First-principles data

When a two-dimensional structure of Sn₂S₃ (tin sulfide) (P2₁/m, No. 11) (1-layer slab) is calculated with PET-OMat-S (machine-learned potential) (remark: doubtful: it includes the strain energy of another functional's geometry), the formation energy is -0.34 eV per atom.

When OP₂Ti₆ (C2/m, No. 12) is calculated with DFT-PBEsol, the formation energy is -1.42 eV per atom.

When ordered HfTe₁.₅Se₂.₅ (Pm, No. 6) is calculated with DFT (LDA) (remark: doubtful: it includes the strain energy of another functional's geometry), the formation energy is -0.67 eV per atom.

When the Ir-Ag-Rh compound Ir₄Ag₂Rh (Cmcm, No. 63) is calculated with hybrid DFT (HSE06) (remark: doubtful: it includes the strain energy of another functional's geometry), the formation energy is 0.30 eV per atom.

We ran MACE-MPA-0 (machine-learned potential) on the Mg-Ti-Ir compound MgTi₂Ir₂ (P4/mbm, No. 127) and found that its formation energy is -0.67 eV per atom.

When O₈SiSrV₂ (P3̄, No. 147) is calculated with DFT-PBEsol, the formation energy is -2.70 eV per atom.

When Sc₃Ga₄Ge₂ (scandium gallium germanide) (P6̄2m, No. 189) is calculated with DFT (r2SCAN), the formation energy is -0.56 eV per atom.

When ordered Si₀.₅Ge₀.₂₅Sn₀.₂₅ (Ama2, No. 40) is calculated with DFT (r2SCAN), the formation energy is 0.17 eV per atom.

When ordered Sc₂Te₀.₂₅Se₀.₇₅ (Amm2, No. 38) is calculated with rMS-RPBEl (remark: doubtful: it includes the strain energy of another functional's geometry), the formation energy is -0.85 eV per atom.

We ran r2SCAN+SOC on tetragonal BMo (remark: doubtful: it includes the strain energy of another functional's geometry) and found that its formation energy is -0.52 eV per atom. Measurements on it find a formation enthalpy of -103.9 kJ/mol (powder, 298 K).

When the Pt-Zn compound PtZn₈ (I4/mmm, No. 139) is calculated with DFT (r2SCAN), the formation energy is -0.15 eV per atom.

When ordered Al₂Se₁.₅S₁.₅ (Cm, No. 8) is calculated with optB88-vdW, the formation energy is -1.10 eV per atom.